{"compound": "cubic Al₂CuLi", "space_group": "Fm3̄m", "method": "GGA-PBEsol", "density of states within about 0.2 eV of the Fermi level [states/eV per atom]": 0.221, "mean Fermi velocity [10⁵ m/s]": 8.826}
{"compound": "Au2Bi2PNCl2", "space_group": "R3m", "system": "at 4.5 GPa", "method": "vdW-DF-C09", "density of states within about 0.2 eV of the Fermi level [states/eV per atom]": 0.365}
{"compound": "L10 PtZn", "space_group": "P4/mmm", "system": "+1% biaxial strain in the (001) plane", "method": "LDA", "density of states within about 0.2 eV of the Fermi level [states/eV per atom]": 0.203, "mean Fermi velocity [10⁵ m/s]": 11.22, "energy relative to the unstrained cell [meV/atom]": 0.762}
{"compound": "orthorhombic VNCl", "space_group": "Cmmm", "system": "6 GPa", "method": "PBEsol+U", "density of states within about 0.2 eV of the Fermi level [states/eV per atom]": 0.082, "spin polarisation near the Fermi level [%]": 96.10, "largest spin moment on one atom [μB]": 1.478}
{"compound": "orthorhombic PtRuS₄", "space_group": "Cmmm", "method": "LDA", "density of states within about 0.2 eV of the Fermi level [states/eV per atom]": 0.897}
{"compound": "trigonal MoHfN₂", "space_group": "P3̄m1", "system": "+2.25% uniaxial deformation along [11̄00], cell otherwise fixed", "method": "r²SCAN", "density of states within about 0.2 eV of the Fermi level [states/eV per atom]": 0.341}
{"compound": "monoclinic Si₄GeC₂Sn", "space_group": "Pm", "system": "(100) in-plane biaxial strain of +4.5%", "method": "r2SCAN+SOC", "density of states within about 0.2 eV of the Fermi level [states/eV per atom]": 0.201}
{"compound": "orthorhombic MoWGeSi₃", "space_group": "Amm2", "method": "r²SCAN", "remark": "doubtful", "density of states within about 0.2 eV of the Fermi level [states/eV per atom]": 0.083}
{"compound": "hexagonal Zr₂CO", "space_group": "P6₃/mmc", "method": "TPSS", "density of states within about 0.2 eV of the Fermi level [states/eV per atom]": 0.254}
{"compound": "ZrRu2N3", "space_group": "P-3m1", "method": "GGA-PBEsol", "density of states within about 0.2 eV of the Fermi level [states/eV per atom]": 0.613}
{"compound": "tetragonal Cu₄KS₃", "space_group": "P4/mmm", "method": "GGA-PBEsol", "density of states within about 0.2 eV of the Fermi level [states/eV per atom]": 0.430}
{"compound": "Fe2CoPd", "space_group": "P4/mmm", "method": "SCAN", "density of states within about 0.2 eV of the Fermi level [states/eV per atom]": 0.439, "mean Fermi velocity [10⁵ m/s]": 4.652, "spin polarisation near the Fermi level [%]": -43.06, "largest spin moment on one atom [μB]": 3.117}
{"compound": "1T-PtSe2", "space_group": "P-3m1", "system": "-2.4% uniaxial strain along [1-100]", "method": "PBE+D3(BJ)", "density of states within about 0.2 eV of the Fermi level [states/eV per atom]": 0.236, "energy relative to the unstrained cell [meV/atom]": 4.832, "uniaxial stress, positive in tension [GPa]": -3.168}
{"compound": "tetragonal FeSi₂", "method": "r²SCAN", "density of states within about 0.2 eV of the Fermi level [states/eV per atom]": 0.339, "mean Fermi velocity [10⁵ m/s]": 2.465}
{"compound": "body-centered cubic Ni", "method": "revPBE", "density of states within about 0.2 eV of the Fermi level [states/eV per atom]": 1.597, "mean Fermi velocity [10⁵ m/s]": 2.787, "spin polarisation near the Fermi level [%]": -59.82, "largest spin moment on one atom [μB]": 0.561, "experimental value": "Ni (Fm-3m): ordered moment = 0.6 μB (for Ni, reduced to saturation at 0 K)"}
{"compound": "TaRuCoAl", "space_group": "P4mm", "system": "+0.75% biaxial strain in the (001) plane", "method": "GGA-PBEsol", "density of states within about 0.2 eV of the Fermi level [states/eV per atom]": 0.541, "mean Fermi velocity [10⁵ m/s]": 3.301, "energy relative to the unstrained cell [meV/atom]": 2.008, "mean in-plane stress, positive in tension [GPa]": 3.085}